Computed values

DFT-HSE06 predicts that SrPt5 (P6/mmm, hexagonal) ((10-10) biaxial strain, ε = -2.4%) (remark: without LO-TO splitting) has a highest Γ-point phonon frequency of 225 1/cm.
DFT (LDA) gives TiCuAl4 (I4/mmm) (remark: without LO-TO splitting) a highest Γ-point phonon frequency of 419 1/cm.
rVV10 predicts that Zr2SSe2Te (P3m1) (on the lattice of Ge2SSe2Te) (remark: without LO-TO splitting) has a highest Γ-point phonon frequency of 333 1/cm.
DFT-PBEsol gives Bi2S2Se (Immm) (remark: without LO-TO splitting) a highest Γ-point phonon frequency of 213 1/cm.
r2SCAN+rVV10 predicts that Mo2CrS2Se4 (P3m1, trigonal) (remark: not the ground state; doubtful; without LO-TO splitting) has a highest Γ-point phonon frequency of 466 1/cm.
r2SCAN+D3(BJ)-ATM predicts that Mg2Hf2GeO8 (C2) (remark: without LO-TO splitting) has a highest Γ-point phonon frequency of 701 1/cm.
DFT-r2SCAN predicts that orthorhombic Ba2In2O5 (remark: without LO-TO splitting) has a highest Γ-point phonon frequency of 643 1/cm.
DFT-PBEsol predicts that lonsdaleite Si (remark: without LO-TO splitting) has a highest Γ-point phonon frequency of 503 1/cm. In experiments on it, the highest zone-centre phonon is 516 cm⁻¹ (4-layer polytype, powder, Raman at room temperature).
PET-MAD-S 1.6 (machine-learned potential) gives CsBeAs (P63/mmc, hexagonal) (remark: without LO-TO splitting) a highest Γ-point phonon frequency of 510 1/cm.
DFT-HSE06 gives Ni2C (I4/mcm, tetragonal) (at 8 GPa) (remark: without LO-TO splitting) a highest Γ-point phonon frequency of 503 1/cm.
DFT-HSE06 predicts that SrPbCu2As2 (P-3m1) (on the lattice of SrBaCu2As2) (remark: without LO-TO splitting) has a highest Γ-point phonon frequency of 165 1/cm.
DFT-PBEsol predicts that AgCu2SbTe4 (I-42m, tetragonal) (+1.5% equibiaxial strain in (110), other strain components zero) (remark: without LO-TO splitting) has a highest Γ-point phonon frequency of 173 1/cm.
MACE-MPA-0 (machine-learned potential) predicts that CoCuAl4 (R-3m, rhombohedral) (remark: without LO-TO splitting) has a highest Γ-point phonon frequency of 287 1/cm.
DFT-r2SCAN predicts that ZnTa2N4 (Fd-3m, cubic) (remark: without LO-TO splitting) has a highest Γ-point phonon frequency of 758 1/cm.
DFT-HSE06 gives Nb2Ru3Co (R-3m, rhombohedral) (remark: without LO-TO splitting) a highest Γ-point phonon frequency of 305 1/cm.
r2SCAN+D3(BJ) predicts that tetradymite-type Sb2SeTe2 ([1-100]–[0001] shear strain: +6.75%) (remark: without LO-TO splitting) has a highest Γ-point phonon frequency of 185 1/cm. In experiments on unstrained Sb2SeTe2 (rhombohedral tetradymite-type, R-3m), the highest zone-centre phonon is 168 cm⁻¹ (300 K, polarised micro-Raman).